First-principles data

HfZrCN(110) surface in No. 123, 9.2 Å film
functional: DFT (PBE)
E$_{vac}$ − E$_{F}$: 2.99 eV

CsCl-type VMn
functional: DFT (PBE)
lattice parameter along the a axis: 2.872 Å
lab value: a = 2.9 Å (diffraction)